Calculated properties

Q: What does r2SCAN+D3(BJ) give for a nanosheet of Hf3ZrSeTe7 [Cm] (thickness 1 layer)?
A: The average nearest-neighbour interatomic distance is 2.828 Å, the separation of the outermost nuclei along the surface normal is 3.618 Å, the unit-cell parameter a is 3.964 Å and the unit-cell parameter b is 13.70 Å.

Q: What does DFT-r2SCAN give for a platinum atom occupying a magnesium lattice site (Pt_Mg) in MgGeO3 ilmenite (1 of 8 replaced)?
A: The calculated largest Eg near the Fermi energy is 1.789 eV and the calculated ε(lowest unoccupied) − ε(highest occupied) is 1.789 eV.
In the lab, undoped MgGeO3 (Pbca) shows an optical gap of 5.68 eV (polycrystal, 295 K, diffuse reflectance).

Q: What does DFT-r2SCAN give for a neutral V vacancy in KAg2VO4 [I-42m] (32-atom cell) (remark: doubtful: the moment doesn't fit the electron count, so bands are partly filled on this k-mesh)?
A: The calculated largest Eg near the Fermi energy is 0.929 eV and the calculated ε(lowest unoccupied) − ε(highest occupied) is 0.000 eV.

Q: What does HISS give for the (010) Ga2SeTe2 surface [Cc] (14.0 Å thick film)?
A: The IP is 5.83 eV.

Q: What does DFT-HSE06 give for a neutral sulfur-on-tellurium antisite (S_Te) (site 1 of 2) in Zn8S5SeTe2 [P3m1] (supercell of 64 atoms)?
A: The mean outward NN displacement Δr around the defect is -0.207 Å and the maximum host-atom displacement Δr_max is 0.234 Å.

Task: estimate the r2SCAN+D3(BJ) result for a neutral vacancy on the phosphorus sublattice (V_P) (4-fold site) in RbZn4P3 [R-3m] (32-atom supercell, elemental reference states) (remark: doubtful: it includes the strain energy of another functional's geometry).
Answer: formation enthalpy 2.37 eV

Q: What does DFT-r2SCAN give for Ag substituting for Au (14-fold site) in Ca4Au3Sb [I4/mmm] (1 in 12)?
A: The unit-cell parameter a is 5.239 Å, the lattice parameter c is 14.50 Å, the average distance from the dopant site to its 14 nearest neighbors is 3.410 Å and the volumetric strain based on volume per atom is 0.235 %.

Q: What does DFT-PBEsol give for InAlGa2P3Sb [Pm]?
A: The calculated band gap Eg is 0.23 eV.

Task: estimate the DFT-PBEsol result for Sc4CoSb [C2/c].
Answer: lowest Γ-point phonon frequency excluding acoustic modes (imaginary reported as negative) 69.33 cm^-1

Task: estimate the DFT-HSE06 result for the (110) RuPt3 surface [P4/mmm] (3.9 Å thick film) (remark: doubtful: it includes the strain energy of another functional's geometry).
Answer: surface energy 2.27 J/m^2

Q: What does DFT-PBEsol give for the (11-20) Hf2GaC surface [R-3m] (6.5 Å thick film) (remark: doubtful)?
A: The average DOS within approximately ±0.2 eV of the Fermi level is 0.706 states/eV per atom.

Q: What does MS-PBEl give for a lead atom occupying an antimony lattice site (Pb_Sb) in AmSb [R-3m] (1 of 14 replaced) (remark: doubtful: it includes the strain energy of another functional's geometry)?
A: The substitution energy E_sub is 1.32 eV.